1. IrSiP in Pmn2_1, orthorhombic: r2SCAN meta-GGA density 9.146 g/cm³, mean distance to the nearest neighbour 2.323 Å, lattice constant a 2.867 Å, lattice constant b 5.288 Å, lattice constant c 6.018 Å, mean distance from Si to its 6 nearest neighbours 2.558 Å
2. MnP-type PdGe in Pnma: DFT (PBEsol) volume 16 Å³ per atom [observed: volume = 15.75 Å³/atom (diffraction)]
3. Ga2PSb in Cm, monoclinic: r2SCAN meta-GGA energy of formation -0.3 eV per atom
4. TaSeS in R3m, rhombohedral, SL with (m, n) = (1, 1): DFT-LDA volume 19 Å³ per atom
5. NbCd3 in Pm-3m, cubic: DFT-LDA volume 18 Å³ per atom [observed: volume = 18.72 Å³/atom (diffraction)]
6. Zr2WSi2 in P4/mbm, tetragonal: DFT (PBEsol) density of states within about 0.4 eV of the Fermi level 0.379 states/eV per atom
7. Ca2AgO3 in C2/m: SevenNet-l3i5 (machine-learned potential) shear modulus (Hill average) 45.88 GPa, Young's modulus (Hill average) 116.3 GPa, Poisson's ratio (Hill average) 0.268, longitudinal speed of sound in a polycrystal 5.578 km/s, transverse speed of sound in a polycrystal 3.141 km/s, elastic Debye temperature 431.2 K
8. BaSrNi6 in R-3m, rhombohedral, SL with (m, n) = (1, 1): r2SCAN meta-GGA (remark: doubtful: it includes the strain energy of another functional's geometry) energy of formation 0.0 eV per atom
9. Pt10SnPb in Pmma, orthorhombic, SL with (m, n) = (2, 2): r2SCAN meta-GGA density 19.40 g/cm³, mean distance to the nearest neighbour 2.804 Å, lattice constant a 4.076 Å, lattice constant b 3.982 Å, lattice constant c 24.02 Å, mean distance from Sn to its 12 nearest neighbours 2.825 Å
10. IrCo3 in Imm2, orthorhombic: HSE12s density of states within about 0.4 eV of the Fermi level 0.355 states/eV per atom, spin polarisation near the Fermi level -33.46 %, largest spin moment on one atom 2.335 μB
11. CaLaTeSe in P4/mmm, tetragonal, SL with (m, n) = (1, 1): HSE12 density of states within about 0.4 eV of the Fermi level 0.287 states/eV per atom
12. ZrSe2 in R3m, rhombohedral: HISS computed band gap 0.9 eV [observed: ZrSe2 (1T, P-3m1): band gap = 1.2 eV]
13. Mg2RuIrZn2 in Amm2, 1 + 1 superlattice: MGGAC density of states within about 0.4 eV of the Fermi level 0.381 states/eV per atom, spin polarisation near the Fermi level -20.06 %, largest spin moment on one atom 0.859 μB
14. wolframite-type GaNbO4: MACE-MPA-0 (machine-learned potential) shear modulus (Hill average) 61.66 GPa, Young's modulus (Hill average) 165.6 GPa, highest zone-centre vibration of the computed cell 778.0 cm⁻¹, Poisson's ratio (Hill average) 0.343, longitudinal speed of sound in a polycrystal 6.763 km/s, transverse speed of sound in a polycrystal 3.306 km/s
15. Cd3MgSe4 in R3m, rhombohedral: evGW0@r2SCAN computed band gap 2.1 eV
16. Ga2VPO8 in P-4, 1 + 1 superlattice: SevenNet-l3i5+D3(BJ) (machine-learned potential) volume 16 Å³ per atom